First-principles data

PBEsol gives orthorhombic Li₈ZrSnO₈ (space group Amm2) a cell volume per atom of 11 Å³ per atom.
PBEsol gives RbPbAs (space group P63mc) a cell volume per atom of 35 Å³ per atom.
PBEsol predicts that TiV2Cu (space group P4mm) has a cell volume per atom of 13 Å³ per atom.
MACE-MPA-0 (machine-learned potential) gives orthorhombic ScZr₇ (space group Immm) a cell volume per atom of 23 Å³ per atom.
HSE06 predicts that tetragonal Sr₄Rh₂Au₂CN (space group I4/mmm) has a cell volume per atom of 22 Å³ per atom.
r2SCAN predicts that Hg2Zn5S4Se3 (space group R3m) has a cell volume per atom of 23 Å³ per atom.
r2SCAN predicts that SrFeAlSe4 (space group P4/nbm) has a cell volume per atom of 27 Å³ per atom.
PBEsol predicts that monoclinic YWAs₃ (space group P2₁/m) has a cell volume per atom of 29 Å³ per atom.
PET-MAD-S 1.6 (machine-learned potential) gives orthorhombic SrCa₃Ir₂Ag₂N₂ (space group Pmna) a cell volume per atom of 20 Å³ per atom.
LDA predicts that rhombohedral Ga₃AlBN₅ (space group R3m) has a cell volume per atom of 10 Å³ per atom.
WC gives tetragonal Mg₄CuGa (space group I422) (at p = 8 GPa) a cell volume per atom of 17 Å³ per atom.
PBEsol predicts that monoclinic VTaS₄ (space group P2/c) has a cell volume per atom of 17 Å³ per atom.
r2SCAN gives tetragonal Tl₂InBr₄Cl (space group I4mm) a cell volume per atom of 36 Å³ per atom.
r2SCAN gives monoclinic scandium digermanide (space group C2/m) a cell volume per atom of 20 Å³ per atom.
PET-OMat-S (machine-learned potential) gives BaCuZn2 (space group Cmcm) (+3% biaxial strain in the (100) plane) a cell volume per atom of 24 Å³ per atom.
HSE06 predicts that CsCl-type lanthanum phosphide has a cell volume per atom of 24 Å³ per atom. In the lab, LaP (Fm-3m) shows a volume of 27.34 Å³/atom (diffraction).
HSE06 gives RbMg4Sb3 (space group P4/mmm) a cell volume per atom of 31 Å³ per atom.
PBEsol gives cubic Mn₃Ir (space group Pm3̄m) a cell volume per atom of 11 Å³ per atom.
HSE06 gives rhombohedral Ta₂ZnC (space group R3̄m) a cell volume per atom of 14 Å³ per atom.
MACE-MPA-0 (machine-learned potential) gives rhombohedral Y₆RuO₁₂ (space group R3̄) a cell volume per atom of 14 Å³ per atom.
PBEsol predicts that tetragonal Cu₂PdAuSn₂ (space group P4/nmm) has a cell volume per atom of 17 Å³ per atom.
rev-vdW-DF2 predicts that Ta2WVS8 (space group Imm2) has a cell volume per atom of 19 Å³ per atom.
PBEsol gives CaNiN (space group P4/mmm) a cell volume per atom of 15 Å³ per atom. As measured, CaNiN (P42/mmc) has a volume of 14.98 Å³/atom (diffraction).
SCAN+rVV10 predicts that cubic Ti₆PtIn (space group Pm3̄) (at p = 6 GPa) has a cell volume per atom of 16 Å³ per atom.